{"compound": "KNbCl6", "space_group": "F-43m", "method": "DFT (LDA)", "volume [Å³ per atom]": 26.8}
{"compound": "AlB3N4", "space_group": "Imm2", "method": "PBE+D3(BJ)", "lattice constant a [Å]": 2.640, "lattice constant b [Å]": 12.68, "lattice constant c [Å]": 4.709, "density [g/cm³]": 2.432, "mean distance to the nearest neighbour [Å]": 1.500, "shortest distance from B to its first shell of neighbours [Å]": 1.367}
{"compound": "Fe4CoB2As", "space_group": "I4/mcm", "method": "DFT-PBE", "volume [Å³ per atom]": 10.0}
{"compound": "ordered Cd1.5Mg0.5CuO3", "space_group": "P31m", "method": "PET-OMat-S (machine-learned potential)", "lowest optical phonon at the zone centre (negative if imaginary) [cm⁻¹]": 66.17}
{"compound": "hexagonal Nd2O3", "system": "+1.5% (0001) biaxial strain, out-of-plane dimension fixed", "method": "PET-OMat-S (machine-learned potential)", "energy relative to the unstrained cell [meV/atom]": 7.010, "mean in-plane stress, positive in tension [GPa]": 4.633}
{"compound": "In2Al3P3As2", "space_group": "R3m", "system": "+0.8% biaxial strain in the (0001) plane", "method": "SCAN", "hole mass (harmonic mean over directions) [m_e]": 0.268}
{"compound": "ordered W0.5Mo0.5S1.5Se0.5", "space_group": "P3m1", "system": "(0001) biaxial strain, ε = -1.5%", "method": "PBE+D3(BJ)", "lattice constant a [Å]": 3.135, "lattice constant c [Å]": 12.33, "density [g/cm³]": 7.200, "mean distance to the nearest neighbour [Å]": 2.417, "shortest distance from Se to its first shell of neighbours [Å]": 2.518, "longest distance from Se to its first shell of neighbours [Å]": 2.518}
{"compound": "Mg2ZnO3", "space_group": "P-6m2", "method": "DFT-r2SCAN", "volume [Å³ per atom]": 11.1}
{"compound": "LaLuO3", "space_group": "P3m1", "method": "DFT-r2SCAN", "remark": "doubtful: it includes the strain energy of another functional's geometry", "formation energy [eV per atom]": -3.67}
{"compound": "CsTiOSe", "space_group": "Pmm2", "system": "in the unit cell of RbTiOSe", "method": "DFT-r2SCAN", "magnetic moment [μB per atom]": 0.25}
{"compound": "CsPbCl3", "space_group": "Amm2", "measured": "CsPbCl3 (Pm-3m): volume 35.22 Å³/atom (diffraction)", "method": "PET-OMat-S (machine-learned potential)", "volume [Å³ per atom]": 36.7}
{"compound": "PbSiGe2", "space_group": "R3m", "method": "MS2", "density of states within about 0.2 eV of the Fermi level [states/eV per atom]": 0.118}
{"compound": "ordered Sr0.5Ca0.5HfO3", "space_group": "P4/mmm", "method": "SevenNet-0 (machine-learned potential)", "remark": "without LO-TO splitting", "highest zone-center phonon [cm⁻¹]": 798}
{"compound": "Na2ScBiSb", "space_group": "P4/nmm", "method": "DFT (LDA)", "density of states within about 0.2 eV of the Fermi level [states/eV per atom]": 0.807}
{"compound": "SrBiNO2", "space_group": "I4/mcm", "method": "MACE-MPA-0 (machine-learned potential)", "formation energy [eV per atom]": -1.10}
{"compound": "BiSbSe2Te", "space_group": "R3m", "method": "r²SCAN+rVV10", "electron effective mass [electron masses]": 0.22}